Simulation summary

Experiment gives AlP (F-43m) a zone-centre TO phonon of 439.4 cm⁻¹ (zincblende, single crystal). When zinc-blende aluminum phosphide is calculated with r2SCAN+D3 (remark: without LO-TO splitting), the highest phonon wavenumber at q = 0 (without LO–TO splitting) is 446 cm^-1. When 1T-vanadium diselenide is calculated with PBEsol (remark: without LO-TO splitting), the highest phonon wavenumber at q = 0 (without LO–TO splitting) is 362 cm^-1. In experiments on CaF2 (Fm-3m), the highest zone-centre phonon is 320 cm⁻¹ (fluorite, Raman spectroscopy). We ran AM05 on CaF2 [Fm-3m] (remark: without LO-TO splitting) and found that its highest phonon wavenumber at q = 0 (without LO–TO splitting) is 311 cm^-1. Experimentally, SrS (Fm-3m) has a zone-centre TO phonon of 194 cm⁻¹ (NaCl type). We ran LDA on rock-salt strontium sulfide [Fm-3m] (remark: without LO-TO splitting) and found that its highest phonon wavenumber at q = 0 (without LO–TO splitting) is 193 cm^-1. Experiment gives GaAs (F-43m) a highest zone-centre phonon of 268.2 cm⁻¹ (far-infrared ellipsometry). When zinc-blende gallium arsenide is calculated with vdW-DF-cx (remark: without LO-TO splitting), the highest phonon wavenumber at q = 0 (without LO–TO splitting) is 261 cm^-1. When SiC (F-43m) is measured, the highest zone-centre phonon is 797.5 cm⁻¹ (3C (zinc blende), 292 K, FTIR reflectance). We ran r2SCANh on 3C-silicon carbide (remark: without LO-TO splitting) and found that its highest phonon wavenumber at q = 0 (without LO–TO splitting) is 808 cm^-1. We ran rev-vdW-DF2 on Ti2InC MAX phase (remark: without LO-TO splitting) and found that its highest phonon wavenumber at q = 0 (without LO–TO splitting) is 635 cm^-1. Experimentally, EuPd2Si2 (I4/mmm) has a highest zone-centre phonon of 339 cm⁻¹ (tetragonal ThCr2Si2-type, single crystal, 300 K, Raman scattering). We ran HSE06 on EuPd2Si2 [I4/mmm] (remark: without LO-TO splitting) and found that its highest phonon wavenumber at q = 0 (without LO–TO splitting) is 331 cm^-1. When Cs2SO4 [Pnma] is calculated with HSE06+D3 (remark: without LO-TO splitting), the highest phonon wavenumber at q = 0 (without LO–TO splitting) is 1170 cm^-1. When rock-salt indium monotelluride is calculated with rev-vdW-DF2 (remark: without LO-TO splitting), the highest phonon wavenumber at q = 0 (without LO–TO splitting) is 85 cm^-1. As measured, ZnGa2O4 (Fd-3m) has a highest zone-centre phonon of 714 cm⁻¹ (Raman). When cubic spinel zinc gallate is calculated with MS2 (remark: without LO-TO splitting), the highest phonon wavenumber at q = 0 (without LO–TO splitting) is 697 cm^-1. As measured, TmTe (Fm-3m) has a zone-centre TO phonon of 115 cm⁻¹ (IR reflectivity). When thulium monotelluride [Fm-3m] is calculated with PET-OMat, harmonic, on a structure that the potential relaxed and DFT didn't (remark: without LO-TO splitting), the highest phonon wavenumber at q = 0 (without LO–TO splitting) is 145 cm^-1. In experiments on Cs2AgBiBr6 (Fm-3m), the highest zone-centre phonon is 177 cm⁻¹ (by Raman spectroscopy, on a single crystal). When cesium silver bismuth bromide double perovskite is calculated with LDA (remark: without LO-TO splitting), the highest phonon wavenumber at q = 0 (without LO–TO splitting) is 188 cm^-1. In the lab, CeO2 (Fm-3m) shows a highest zone-centre phonon of 464 cm⁻¹ (cubic fluorite, ceramic, 300 K, Raman scattering). We ran AM05 on cubic ceria (remark: without LO-TO splitting) and found that its highest phonon wavenumber at q = 0 (without LO–TO splitting) is 429 cm^-1. In the lab, Ca(OH)2 (P-3m1) shows a highest zone-centre phonon of 3640 cm⁻¹ (portlandite, powder, FTIR transmittance in KBr pellet). We ran PET-OMat, harmonic, on a structure that the potential relaxed and DFT didn't on Ca(OH)2 [P-3m1] (remark: without LO-TO splitting) and found that its highest phonon wavenumber at q = 0 (without LO–TO splitting) is 3738 cm^-1. Experimentally, Sr2TiO4 (I4/mmm) has a highest zone-centre phonon of 578 cm⁻¹ (powder, Raman). We ran HSEsol on K2NiF4-type strontium orthotitanate (remark: without LO-TO splitting) and found that its highest phonon wavenumber at q = 0 (without LO–TO splitting) is 590 cm^-1.